SevenNet-l3i5 (machine-learned potential) run on SnSiO4 (P21) finished: E_form = -2.0 eV per atom
rev-vdW-DF2 run on SSeZr (P3m1) finished: minimum optical phonon frequency ω_min at the Γ point (imaginary modes negative) = 114.7 cm⁻¹
GGA-PBE run on GeSi (Cm) finished: average volume per atom = 22 Å3/atom
GGA-PBE run on AlO6Sc3 (R3), -1.5% uniaxial deformation along [0001] finished: a-axis lattice constant = 5.250 Å, c = 13.76 Å, D_calc = 3.911 g cm⁻³, mean nearest-neighbour distance = 1.987 Å, shortest center-to-vertex distance in the Sc coordination polyhedron = 2.042 Å, longest Sc bond length in the first coordination shell = 2.207 Å
PET-MAD-S 1.6 (machine-learned potential) run on Hf5N8Si (I-4), pressurized to 4 GPa finished: average volume per atom = 12 Å3/atom
GGA-PBEsol run on rock-salt NZr (Fm-3m), +2% uniaxial deformation along [001] finished: total DOS at the Fermi energy = 0.335 states/eV per atom, Fermi velocity averaged over the Fermi surface = 10.10 10⁵ m/s, E_strain = 7.136 meV per atom, uniaxial normal stress (compression negative) = 9.722 GPa
GGA-PBE run on β-Sc finished: average volume per atom = 25 Å3/atom; vs expt.: Sc (P63/mmc): volume = 24.81 Å³/atom (diffraction)
GFN1-xTB (tight binding) run on GaB4N3P2 (R3m), +3% biaxial strain in the (0001) plane finished: E_strain = 20.83 meV per atom, average in-plane stress (σ_xx + σ_yy)/2 (tensile > 0) = 11.00 GPa
GGA-PBEsol run on GeSi5 (Imm2) finished: E_form = 0.0 eV per atom
r²SCAN run on Ni3Pd (Pm-3m), lattice parameters set to PdPt3 values finished: near-Fermi-level density of states (DOS, window half-width ≈ 0.2 eV) = 1.668 states/eV per atom, spin polarisation of the electronic states near the Fermi level = -84.88 %, highest spin magnetic moment among all atomic sites = 0.953 μ_B
LAK run on BaC2MgO6 (R-3m) finished: average volume per atom = 12 Å3/atom; vs expt.: volume = 12.21 Å³/atom (diffraction)
PET-MAD-S 1.6 (machine-learned potential) run on C7PbSi6 (R3m), -0.5% (0001) biaxial strain finished: E_strain = 0.808 meV per atom, average in-plane stress (σ_xx + σ_yy)/2 (tensile > 0) = -2.360 GPa